Simulation summary

## Fe5Si [C2/m], spins ferromagnetic
DFT-r2SCAN results
lattice constant a: 8.654 angstrom
lattice constant b: 2.938 angstrom
cell parameter along the c axis: 5.732 angstrom
density: 7.384 g/cc
mean nearest-neighbor separation: 2.440 angstrom
conventional unit cell angle β: 108.5 degrees

## HfZr3Ni2Ge2Si2 [Cm], -3% biaxial strain in the (010) plane
MACE-MPA-0 (machine-learned potential) results
V/N: 15.9 Å³/atom

## KSrAs [P4/nmm]
DD-RSH-CAM results
optical absorption threshold at 10 per micron: 2.642 eV
reflectivity at 589 nm: 21.60 %
refractive index at a wavelength of 589 nm: 2.736
optical extinction coefficient at a wavelength of 589 nm: 0.026
refractive index at a wavelength of 193 nm: 1.028
optical extinction coefficient at a wavelength of 193 nm: 1.350

## UOS [P4/nmm]
PBEsol+U results
V/N: 16.5 Å³/atom
measured: volume = 16.48 Å³/atom (diffraction)